First-principles data

Within r2SCAN, vacancy-ordered double perovskite Cs2TeCl6 (Fm-3m) (under an applied pressure of 3 GPa) is found to have a static permittivity of 6.4.
Within PBE+D3(BJ), MoSSe (P-6m2) (remark: doubtful) is found to have a static permittivity of 14.1.
ordered Cd0.4Zn0.6S0.8Se0.2 (R3m) was studied in PBEsol (remark: doubtful), where its static permittivity equals 9.7.
rutile-type CaBr2 (P42/mnm) (-1% uniaxial strain along [110]) was studied in PBEsol, where its static permittivity equals 7.6.
Experiment gives unstrained LuF3 (Pnma) a static permittivity of 16.11 (along c, 295 K, polarized infrared reflectance). LuF3 (P-3m1) (applied [1-100]–[11-20] shear of +4.5%) was studied in PBEsol, where its static permittivity equals 11.0.
Within PBE, ScInN2 (R-3m) is found to have a static permittivity of 48.8.
Within PBE, Al3As2Sb (P3m1) (remark: doubtful) is found to have a static permittivity of 12.7.
K4Ag2AsBi (Amm2) (-1.5% biaxial strain parallel to (001)) was studied in PBEsol (remark: doubtful), where its static permittivity equals 12.6.
Within PBEsol, Mg2ZnO3 (P-3m1) (-0.75% biaxial strain parallel to (0001)) is found to have a static permittivity of 13.3.
Within r2SCAN, ScAl2N3 (P63mc) (+3.38% shear strain between [1-100] and [11-20]) is found to have a static permittivity of 10.2.
BVO4 (I-4) (+1.6% uniaxial strain along [110]) was studied in PBEsol, where its static permittivity equals 7.3.
Within PBE, BAlP2 (P-4m2) (remark: doubtful) is found to have a static permittivity of 11.1.
Within PBE+D3(BJ), Mg2ZnCl6 (C2/m) (at the lattice parameters of Mg2CdCl6) is found to have a static permittivity of 7.1.
LiHS (Pmc21) was studied in PBEsol, where its static permittivity equals 5.3.
C5Si (P3m1) (+1.5% biaxial strain in the (0001) plane, other dimensions held) was studied in PBEsol, where its static permittivity equals 7.9.
As measured, unstrained Si3N4 (amorphous) has a static permittivity of 7.5. Si3N4 (Fd-3m) (at the lattice parameters of Ge3N4) was studied in PBEsol, where its static permittivity equals 17.3.